First-principles data

Calculations on ZrRuSi (P-62m, #189) (uniaxial [11-20] strain of +3%) with DFT (PBEsol) yield a volume of 15.8 Å³ per atom. Measurements on unstrained ZrRuSi (P-62m) find a volume of 15.78 Å³/atom (diffraction).

With PET-OMat-S (machine-learned potential), we obtain for HfTi2Cu (P4/mmm, #123) an elastic constant C44 of 77.50 GPa, a Poisson's ratio (Hill average) of 0.296, a longitudinal speed of sound in a polycrystal of 4.706 km/s, a transverse speed of sound in a polycrystal of 2.532 km/s and an elastic Debye temperature of 326.5 K.